trigonal GaInAs₂ (space group P3m1), biaxially strained by +1.5% in the (11-20) plane, cell otherwise fixed by r²SCAN → lowest Γ-point phonon frequency excluding acoustic modes (imaginary reported as negative) 49.41 cm-1
cubic ErK₃I₆ (space group Fm-3m) by GGA-PBEsol → D(E) averaged from about 0.2 eV below to about 0.2 eV above EF 0.940 states/eV per atom, near-EF spin polarization -91.95 %, highest spin magnetic moment among all atomic sites 2.674 Bohr magnetons
hexagonal AuC₆ (space group P6/mmm) by GGA-PBEsol → V/N 12.2 Å³ per atom
Co2RhNi (space group Cmmm) by GGA-PBEsol → D(E) averaged from about 0.2 eV below to about 0.2 eV above EF 1.242 states/eV per atom, mean Fermi velocity ⟨vF⟩ 3.096 10⁵ m/s, near-EF spin polarization -46.31 %, highest spin magnetic moment among all atomic sites 1.625 Bohr magnetons, ħω_p (directional average) 6.477 eV, (ρλ)_avg over directions 5.157 10⁻¹⁶ Ω m²
InGa2As2Sb (space group Imm2), +2% biaxial strain in the (001) plane, other dimensions held by GGA-PBEsol → ΔE vs. the undeformed cell 8.021 meV/atom, mean in-plane stress σ∥ (positive = tensile) 2.338 GPa
alpha-LiAlO2 (space group R-3m) by GW (G₀W₀@PBEsol) → computed bandgap 8.95 eV
tetragonal Ti₂SrCaO₆ (space group P4mm) by GGA-PBEsol (remark: doubtful) → harmonic mean of the directional hole effective masses 1.445 m_e
LuIn3 (space group Pm-3m) by PET-OMAD-S (machine-learned potential) → V/N 23.2 Å³ per atom [observed: volume = 23.59 Å³/atom (diffraction)]
tetragonal NiCo₂Si₆ (space group I4/mmm), biaxially strained by +2.4% in the (001) plane, cell otherwise fixed by GGA-PBE → D(E) averaged from about 0.2 eV below to about 0.2 eV above EF 0.280 states/eV per atom, ΔE vs. the undeformed cell 16.45 meV/atom, mean in-plane stress σ∥ (positive = tensile) 7.789 GPa
calcite-type zinc(II) carbonate, under an applied pressure of 20 GPa by GGA-PBEsol → effective mass of electrons 0.76 m_e
B20 manganese silicide, ε_biax = +1% in the (001) plane by MACE-MPA-0 (machine-learned potential) → ΔE vs. the undeformed cell 2.751 meV/atom, mean in-plane stress σ∥ (positive = tensile) 3.681 GPa
trigonal PbGeCSi (space group P3m1), ε_biax = -2.4% in the (0001) plane by PET-OMAD-S (machine-learned potential) → V/N 19.0 Å³ per atom
WVS₂Se₂, two-dimensional crystal, uniaxial strain of +1% in the sheet plane, transverse to the shortest primitive vector by GGA-PBEsol → D(E) averaged from about 0.2 eV below to about 0.2 eV above EF 0.572 states/eV per atom, ΔE vs. the undeformed cell 0.919 meV/atom, uniaxial stress (tension positive) 1.070 N/m
fluorite-type PtGa2 (space group Fm-3m) by GGA-PBEsol → elastic stiffness constant C44 29.64 GPa, VRH Poisson's ratio 0.416, speed of sound (longitudinal, polycrystalline) 3.928 km/s, shear sound speed (polycrystalline) 1.490 km/s, elastic-constant Debye temperature TD 194.3 K
Hf3NbC2N2 (space group Cm), -4.5% uniaxial strain along [001] by GGA-PBE → unit-cell edge length a 10.81 Å, lattice constant b 3.253 Å, lattice parameter c 5.327 Å, ρ_calc 12.20 g/cm³, average distance from each atom to its closest neighbor 2.216 Å, shortest bond length from Nb to its first coordination sphere 2.170 Å
CdZn3S4 (space group P3m1), +2.4% uniaxial strain along [1-100], other dimensions held by GGA-PBE → harmonic mean of the directional hole effective masses 0.477 m_e
monoclinic SnGeO₄ (space group P2₁/c), ε_biax = -1.6% in the (001) plane by GGA-PBEsol → computed direct gap Eg,dir 1.304 eV
tetragonal CuS (copper(II) sulphide) (space group P4₂/mmc), -1.5% strain applied along the [110] axis by MACE-MPA-0 (machine-learned potential) → V/N 18.0 Å³ per atom [observed: unstrained CuS (P63/mmc): volume = 17.01 Å³/atom (diffraction)]
orthorhombic NiMnFe (space group Fmm2) by GGA-PBE → formation enthalpy 0.02 eV/atom
trigonal Mn₂CaPAs (space group P3m1), under an applied pressure of 8 GPa by GGA-PBE → V/N 17.6 Å³ per atom
monoclinic NiPtMnCo₂Al₅ (space group Pm) by r²SCAN → D(E) averaged from about 0.2 eV below to about 0.2 eV above EF 0.415 states/eV per atom, near-EF spin polarization 1.92 %, highest spin magnetic moment among all atomic sites 1.940 Bohr magnetons
trigonal CuInO₂ (copper indium oxide) (space group P3m1), ε_biax = -0.75% in the (0001) plane by GGA-PBE → lattice strain Δd/d0 of the (0001) planes 0.858 %
trigonal Al₂GaP₃ (space group P3m1) by GGA-PBEsol (remark: without LO-TO splitting) → highest-frequency Γ mode without LO–TO splitting 441 cm-1
hexagonal Mo₃TiS₈ (space group P-6m2), ε_biax = -3% in the (0001) plane by PBE+D3(BJ) → V/N 16.6 Å³ per atom